{"formula": "Ca2Mn3ReO16", "sg": "Cm, no. 8", "xc": "r2SCAN+D3(BJ)", "mean distance from Mn to its 4 nearest neighbours [Å]": 1.593, "mean distance from Re to its 4 nearest neighbours [Å]": 1.724}
{"formula": "Pt2CuAl", "sg": "P4/mmm, no. 123", "case": "substitutional silver impurity at the aluminum site, substituted fraction x = 1/8", "xc": "r²SCAN", "density of states within about 0.4 eV of the Fermi level [states/eV per atom]": 0.253}
{"formula": "In6BiSb2Se3", "sg": "C2/m, no. 12", "xc": "r²SCAN", "volume [Å³ per atom]": 27}
{"formula": "Al8NP7", "sg": "P-4m2, no. 115", "xc": "MVS", "theoretical widest gap near the Fermi level [eV]": 1.458, "theoretical gap between filled and empty levels [eV]": 1.458}
{"formula": "monoclinic zinc diarsenide", "case": "substitutional silver impurity at the zinc site (site 1 of 2), substituted fraction x = 1/16", "xc": "r2SCAN+D3(BJ)-ATM", "theoretical widest gap near the Fermi level [eV]": 0.316, "theoretical gap between filled and empty levels [eV]": 0.000, "experimental value": "undoped ZnAs2 (P21/c): band gap 0.9 eV (298 K)"}
{"formula": "Ca2MgWO6", "sg": "P21/c", "case": "(010) surface, 11.1 Å film", "xc": "AM05", "ionization potential [eV]": 5.3}
{"formula": "t-lanthanum vanadate", "xc": "r2SCAN+D3(BJ)", "theoretical widest gap near the Fermi level [eV]": 3.453, "theoretical gap between filled and empty levels [eV]": 3.453, "experimental value": "LaVO4 (monoclinic monazite, P21/c): band gap 3.5 eV (powder)"}
{"formula": "CsKMgSnS4", "sg": "I222, no. 23", "xc": "r2SCAN+rVV10", "volume [Å³ per atom]": 27}
{"formula": "nickel carbide (Ni3C)", "sg": "R-3c, no. 167", "case": "substitutional sulfur impurity at the carbon site, substituted fraction x = 1/8", "xc": "GGA-PBEsol", "density of states within about 0.4 eV of the Fermi level [states/eV per atom]": 0.619}
{"formula": "In3Ga3AlAs7", "sg": "Cm", "case": "Zn substituting for Ga (site 2 of 3), 1 in 9", "xc": "r²SCAN", "remark": "doubtful", "substitution energy [eV]": 0.7}
{"formula": "Ti8N3O2", "sg": "C2/m, no. 12", "xc": "MACE-MPA-0 (machine-learned potential)", "formation energy [eV per atom]": -1.7}
{"formula": "CaIrGa4", "sg": "Pmma, no. 51", "xc": "HISS", "density of states within about 0.4 eV of the Fermi level [states/eV per atom]": 0.204}
{"formula": "Pb3CdSnTe5", "sg": "Cm, no. 8", "case": "substitutional indium impurity at the lead site (site 2 of 3), substituted fraction x = 1/9", "xc": "HSE", "substitution energy [eV]": 0.5}
{"formula": "Sr2ZrPbO6", "sg": "P21/c, no. 14", "case": "substitutional bismuth impurity at the zirconium site, substituted fraction x = 1/4", "xc": "HSE", "remark": "doubtful: the cell isn't fully relaxed", "substitution energy [eV]": 8.7}
{"formula": "Mo2AlC", "sg": "R3m", "xc": "r²SCAN", "density of states within about 0.4 eV of the Fermi level [states/eV per atom]": 0.557}
{"formula": "Mo3Re2S10", "sg": "Cm, no. 8", "case": "2D sheet, 1L nanosheet", "xc": "rVV10", "theoretical band gap [eV]": 0.2}
{"formula": "(11-20) In2AlN3 surface", "sg": "P-3m1, no. 164", "case": "d_slab = 9.4 Å", "xc": "LDA", "remark": "doubtful: it includes the strain energy of another functional's geometry", "surface energy [J/m²]": 1.8}
{"formula": "TaMoIr3Co3", "sg": "Amm2", "xc": "GGA-PBEsol", "theoretical band gap [eV]": 0.0}
{"formula": "(001) Hf2Ti2N3 surface", "sg": "C2/m, no. 12", "case": "d_slab = 10.1 Å", "xc": "GGA-PBEsol", "density of states within about 0.2 eV of the Fermi level [states/eV per atom]": 0.615}
{"formula": "Ca3MgSO3", "sg": "Amm2, no. 38", "xc": "GGA-PBEsol", "mean electronic relative permittivity": 4.333, "long-wavelength refractive index (mean over directions)": 2.082}
{"formula": "(101) Sr4Zn surface", "sg": "I4/m, no. 87", "case": "d_slab = 3.7 Å", "xc": "WC", "electron affinity [eV]": 1.0}
{"formula": "(001) AlSiP3 surface", "sg": "Pnma, no. 62", "case": "d_slab = 6.1 Å", "xc": "PET-OMAD-S (machine-learned potential)", "surface energy [J/m²]": 0.5}
{"formula": "W7MoN8", "sg": "P2, no. 3", "case": "neutral antisite molybdenum on the tungsten sublattice (site 3 of 4), vs. pure elements, 32 atoms/cell", "xc": "HSE", "remark": "doubtful: it includes the strain energy of another functional's geometry", "formation energy [eV]": -0.6}
{"formula": "Ta3Al2C", "sg": "P4132", "case": "Ti substituting for Ta, 1 in 12", "xc": "GGA-PBEsol", "substitution energy [eV]": -0.4}